Simulation summary

crystal & symmetry & system & lab value & method & mean atomic volume [Å^3/atom] \\
\hline
Mn2GaC & R-3m & - & - & r2SCAN & 11 \\
Ba1 La3 S4 & P6$_3$/mmc & - & - & r2SCAN+rVV10 & 27 \\
B1 C18 F15 O1 & P$\bar{1}$ & - & volume 12.62 Å³/atom (173 K, diffraction) & r2SCAN+rVV10 & 12 \\
Au3 Cu6 Si1 & C2/m & - & - & r2SCAN & 13 \\
Bi13 O20 & I23 & - & volume 16.32 Å³/atom (diffraction) & HSE06 & 17 \\
HgAl2GeAs4 & Pmn21 & - & - & r2SCAN+rVV10 & 24 \\
As1 Ge1 In1 O6 & P312 & - & - & r2SCAN+rVV10 & 10 \\
low cristobalite (silicon dioxide) & - & - & volume 14.36 Å³/atom (301 K, diffraction) & r2SCAN & 14 \\
half-Heusler TiCoAs & F-43m & - & - & r2SCAN & 14 \\
Mo2 Na1 O5 & C2/m & - & - & r2SCAN & 12 \\
Ac1 In1 La4 Ni2 Pd2 & P2/m & - & - & r2SCAN & 26 \\
Lu1 Sb1 Se3 & C2/c & - & - & r2SCAN+rVV10 & 29 \\
Ga5 Ge1 O14 Y3 & P321 & no spin & - & r2SCAN & 12 \\
NaPrTe2 & R-3m & - & NaPrTe2 (Fd-3m): volume 33.19 Å³/atom (diffraction) & r2SCAN+rVV10 & 33 \\
lithium nitride hydride & I4$_1$/a & - & volume 9.79 Å³/atom (293 K, diffraction) & r2SCAN & 10 \\
Cu1 K2 Nb1 Se4 & Fddd & - & - & r2SCAN+rVV10 & 28 \\
KLiBaCaH6 & F-43m & - & - & r2SCAN & 15 \\
NiSn & P6/mmm & - & NiSn (P63/mmc): volume 18.18 Å³/atom (diffraction) & r2SCAN & 17 \\
N6 Ti1 W3 & P6$_3$/mcm & - & - & r2SCAN & 11 \\
Ni2In-type MnPtGa & - & - & volume 15.08 Å³/atom (diffraction) & r2SCAN & 15 \\
Ca7 Hf6 Mn1 N14 & R$\bar{3}$ & - & - & r2SCAN & 13 \\
CaHfO3 & R-3 & - & - & LDA & 13 \\
rubidium aluminate & I$\bar{4}$2d & - & RbAlO2 (Fd-3m): volume 15.47 Å³/atom (diffraction) & r2SCAN & 15 \\
Ir4 Li1 Sc1 Si4 & P4/mmm & - & - & PBEsol & 16 \\
B8 Hf5 Pb1 Tl1 & P3m1 & - & - & r2SCAN & 13 \\
Al1 Cu3 Lu3 Si2 & Cmc2$_1$ & - & - & r2SCAN & 18 \\
Pt1 Ru3 & R$\bar{3}$m & - & - & r2SCAN & 14 \\
europium dibromide & Pa$\bar{3}$ & - & - & r2SCAN+rVV10 & 34 \\
O11 Pb2 U3 & Cm & - & - & r2SCAN & 16 \\
europium(II) metaborate & Pccn & - & EuB2O4 (Pbcn): volume 12.34 Å³/atom (diffraction) & HSE06 & 12 \\
F3 K3 Nb1 O3 Tl1 & I4mm & - & - & r2SCAN+rVV10 & 17 \\
S6 Ta3 Tc1 & P6$_3$22 & - & - & r2SCAN & 17 \\